- Fe₄CoPd (Pm, monoclinic): PBEsol N(E) within ~0.2 eV of EF 0.846 states/eV per atom, spin polarization near the Fermi level -39.32 %, maximum site-projected spin moment 2.684 Bohr magnetons
- Ca₂TiNbO₆ (P4/mmm, tetragonal): r2SCAN N(E) within ~0.2 eV of EF 0.201 states/eV per atom
- Ca2RuSnO6 (I4/m): PBE (remark: not the ground state) N(E) within ~0.2 eV of EF 0.411 states/eV per atom, spin polarization near the Fermi level -99.98 %, maximum site-projected spin moment 1.435 Bohr magnetons
- Cu₃Zn₂Al₅ (Cm, monoclinic), +1.2% uniaxial strain along [001]: PBEsol N(E) within ~0.2 eV of EF 0.284 states/eV per atom, E_strained − E_unstrained 0.284 meV atom⁻¹, applied uniaxial stress (σ > 0 for tension) 0.542 GPa
- MgNb₃ (Pm3̄n, cubic), -1% biaxial strain in the (001) plane: PBEsol N(E) within ~0.2 eV of EF 1.394 states/eV per atom, E_strained − E_unstrained 0.494 meV atom⁻¹, direction-averaged in-plane stress σip (positive for tension) -0.746 GPa
- Si₂CGe (Cm, monoclinic), -1.5% biaxial strain in the (001) plane, other dimensions held: r2SCAN N(E) within ~0.2 eV of EF 0.310 states/eV per atom
- tetragonal FeTe: rev-vdW-DF2 N(E) within ~0.2 eV of EF 0.716 states/eV per atom, ⟨vF⟩ 2.910 10⁵ m/s, spin polarization near the Fermi level 15.08 %, maximum site-projected spin moment 1.957 Bohr magnetons, unscreened plasma energy averaged over polarisation directions 3.043 eV, basal-plane Drude plasma energy ħω_p 2.844 eV [experiment: ordered moment 2 μB (for Fe)]
- TaNb₂C₃ (Immm, orthorhombic): rev-vdW-DF2 N(E) within ~0.2 eV of EF 0.333 states/eV per atom
- Sr₂MnFeO₆ (P4/mmm, tetragonal), -0.75% biaxial strain in the (001) plane: PBE N(E) within ~0.2 eV of EF 0.161 states/eV per atom, spin polarization near the Fermi level 16.03 %, maximum site-projected spin moment 3.408 Bohr magnetons
- NiO (F4̄3m, cubic): PBE N(E) within ~0.2 eV of EF 0.764 states/eV per atom, ⟨vF⟩ 2.206 10⁵ m/s, spin polarization near the Fermi level -87.29 %, maximum site-projected spin moment 1.550 Bohr magnetons [experiment: NiO (Fm-3m): ordered moment 1.81 μB (single crystal, for Ni, form factor extrapolated to Q = 0, neutron diffraction)]
- Ge₂In₂Te₅ (P3̄m1, trigonal): MS2 (remark: doubtful) N(E) within ~0.2 eV of EF 0.168 states/eV per atom
- YZrRh4 (F-43m), at 15 GPa: WC N(E) within ~0.2 eV of EF 0.646 states/eV per atom
- TaNbMo₃ (Cm, monoclinic), +1% uniaxial strain along [010]: PBEsol N(E) within ~0.2 eV of EF 0.540 states/eV per atom, E_strained − E_unstrained 1.552 meV atom⁻¹, applied uniaxial stress (σ > 0 for tension) 3.325 GPa
- SiIn (F4̄3m, cubic): LDA N(E) within ~0.2 eV of EF 0.644 states/eV per atom, ⟨vF⟩ 7.226 10⁵ m/s
- Ti₂Ga (P6₃/mmc, hexagonal), +2% uniaxial strain along [11-20]: TPSS N(E) within ~0.2 eV of EF 1.193 states/eV per atom
- TiMoGe₂Si₂ (C2, monoclinic), -1.2% biaxial strain in the (100) plane: PBE N(E) within ~0.2 eV of EF 0.456 states/eV per atom
- ZrW₂TiSi₄ (Pmm2, orthorhombic), +1% biaxial strain in the (100) plane: PBE N(E) within ~0.2 eV of EF 0.421 states/eV per atom, E_strained − E_unstrained 2.938 meV atom⁻¹, direction-averaged in-plane stress σip (positive for tension) 2.806 GPa
- ZrSiGe₂ (P3m1, trigonal): LDA N(E) within ~0.2 eV of EF 0.492 states/eV per atom, ⟨vF⟩ 2.080 10⁵ m/s
- VSeTe, isolated sheet: PBEsol N(E) within ~0.2 eV of EF 0.417 states/eV per atom, spin polarization near the Fermi level -12.47 %, maximum site-projected spin moment 0.775 Bohr magnetons
- cubic Ni₄N: LDA N(E) within ~0.2 eV of EF 1.537 states/eV per atom, spin polarization near the Fermi level -36.83 %, maximum site-projected spin moment 0.597 Bohr magnetons
- NiCuAl (I4mm, tetragonal): RPBE N(E) within ~0.2 eV of EF 0.446 states/eV per atom, ⟨vF⟩ 6.516 10⁵ m/s
- Ni3Cu3Sn2 (Pmm2), +3% biaxial strain in the (100) plane: PBEsol N(E) within ~0.2 eV of EF 0.542 states/eV per atom, E_strained − E_unstrained 14.99 meV atom⁻¹, direction-averaged in-plane stress σip (positive for tension) 5.872 GPa
- rock-salt ZrN (Fm-3m): revPBE N(E) within ~0.2 eV of EF 0.347 states/eV per atom, ⟨vF⟩ 9.847 10⁵ m/s, Voigt–Reuss–Hill shear modulus 147.4 GPa, Young's modulus (Voigt–Reuss–Hill average) 367.4 GPa, elastic constant C11 510.8 GPa, elastic constant C12 106.9 GPa [experiment: shear modulus 157 GPa (cubic rocksalt), Young's modulus 340 GPa (sound velocity), C11 471 GPa (rock salt), C12 88 GPa (rock salt)]
- Ca₃SiGe₅ (R3, rhombohedral): LDA N(E) within ~0.2 eV of EF 0.129 states/eV per atom